First-principles data

Cd1 Hg1 Te4 Zn2 (I-4, #82), uniaxially strained by +2.25% along [110] by HSE06@PBE -> theoretical min. direct gap 1.245 eV
Al1 Ga1 (R-3m, #166), under biaxial strain of +3% in the (10-10) plane by PBEsol -> theoretical band-gap energy 0.00 eV
SnGeCO (R3m) by SevenNet-0 (machine-learned potential) -> B0 103 GPa
gamma′-Fe4C, +3% biaxial strain parallel to (001), zero out-of-plane strain by PBE (remark: doubtful) -> E(ε) − E(0) 26.28 meV per atom
α-quartz silica (P3121, #152), under biaxial strain of +2% in the (11-20) plane by PBE -> a-axis length 5.093 Å, lattice parameter c 5.617 Å, calculated density 2.397 g/cm³, mean distance to the closest neighbouring atom 1.625 Å, shortest O nearest-neighbour distance 1.624 Å, longest O bond length in the first coordination shell 1.628 Å [measured: unstrained SiO2 (α-quartz, P3221): a = 4.914, c = 5.405 Å; unstrained SiO2 (β-quartz (low-temperature, trigonal), P3121): density 2.65 g/cm³ (298 K)]
Al3 Ir1 Ru4 Ti2 (P4mm, #99) by RPBE (remark: doubtful: it includes the strain energy of another functional's geometry) -> formation energy -0.77 eV/atom
Au1 Pd1 (R-3m, #166), under biaxial strain of +1.5% in the (10-10) plane by PBE -> theoretical band-gap energy 0.00 eV
Hf1 O8 Si2 Sn1 (Imm2, #44) by r²SCAN -> a-axis length 6.345 Å, unit-cell parameter b 6.409 Å, lattice parameter c 5.933 Å, calculated density 6.627 g/cm³, mean distance to the closest neighbouring atom 1.806 Å
FeSi-type RuSi (P213), -0.75% biaxial strain in the (110) plane by PBE0@PBE (remark: doubtful: the step to a band edge, which was taken from another method's bands, may not hold here) -> theoretical min. direct gap 1.044 eV [measured: unstrained RuSi (P213): band gap 0.31 eV (activated resistivity)]
magnetite (ferroferric oxide), at p = 6 GPa by PBEsol -> cell volume per atom 9.8 Å3/atom [measured: Fe3O4 (Fd-3m) at ambient pressure: volume 10.57 Å³/atom (293 K, diffraction)]
Ge1 Ru2 Si1 (P21, #4), under biaxial strain of -1% in the (001) plane by PBEsol -> longest Ge bond length in the first coordination shell 3.001 Å, (001) out-of-plane strain 1.195 %
Ba3HfTi2O9 (P4/mmm) by SCAN (remark: doubtful) -> hole eff. mass (directional harmonic avg.) 1.186 m0